GGA-PBEsol gives PtPdCo6Si8 [R3, no. 146] a computed Eg of 0.00 eV.
HSE06@PBE gives a 2D form of SnGe3S2Se2 [Pm, no. 6] (2 layers thick) a computed Eg of 1.59 eV.
LDA gives the (100) surface plane of TiHfGeSi3 [C2, no. 5] (film 8.6 angstroms in thickness) a computed Eg of 0.00 eV.
HSE06@PBE gives the (010) surface plane of ordered Ga0.25Al0.75N [Cm, no. 8] (film 7.9 angstroms in thickness) a computed Eg of 3.62 eV. Experiment gives Ga0.25Al0.75N (alloy, wurtzite, P63mc) a band gap of 5.25 eV (film, 300 K, deep-UV photoluminescence).
HSE06 predicts that the (010) surface plane of titanium orthosilicate (TiSiO4) [Pmc2_1, no. 26] (film 15.3 angstroms in thickness) has a computed Eg of 4.72 eV.
GFN1-xTB (tight binding) gives Ti2NaO4 [Fd-3m, no. 227] a computed Eg of 0.00 eV.
PBEsol0 gives ordered Sc0.75Ga0.25N [C2/m, no. 12] a computed Eg of 2.31 eV.
HSE06@PBE predicts that the (11-20) surface of NaBiS2 [R-3m] (4.0 Å film) has a computed Eg of 3.06 eV. Measurements on NaBiS2 (alloy, Fm-3m) find a band gap of 1.4 eV (nanostructure, optical absorption).